DFT results

α-zinc diphosphide, under biaxial strain of +2% in the (001) plane
functional: hybrid DFT (HSE06)
theoretical electronic band gap: 2.1 eV
expt.: unstrained ZnP2 (P41212): band gap 2.22 eV (4.2 K, indirect absorption edge)

BeMg<sub>2</sub>ZnS<sub>4</sub> (P-42m)
functional: M06-SX
theoretical electronic band gap: 4.5 eV

ScCu<sub>2</sub>Ga<sub>4</sub> (R-3m), lattice parameters set to ScIr<sub>2</sub>Ga<sub>4</sub> values
functional: DFT-LDA
theoretical electronic band gap: 0.0 eV

LaPd4Zn (Cmmm), -4.5% biaxial strain in the (100) plane, other dimensions held
functional: hybrid DFT (HSE06)
theoretical electronic band gap: 0.0 eV

Hf<sub>2</sub>TiTe<sub>3</sub>H<sub>6</sub> (Cm)
functional: HISS+SOC
theoretical electronic band gap: 0.5 eV

CaAu<sub>2</sub>Si (R-3m)
functional: hybrid DFT (HSE06)
theoretical electronic band gap: 0.0 eV

PdAl<sub>2</sub> (Fm-3m), +6.75% [110]/[001] shear strain
functional: DFT (PBEsol)
theoretical electronic band gap: 0.0 eV

Cd2InPN4 (Pmn21), on the lattice of Mg2InPN4
functional: DD-RSH-CAM
theoretical electronic band gap: 2.6 eV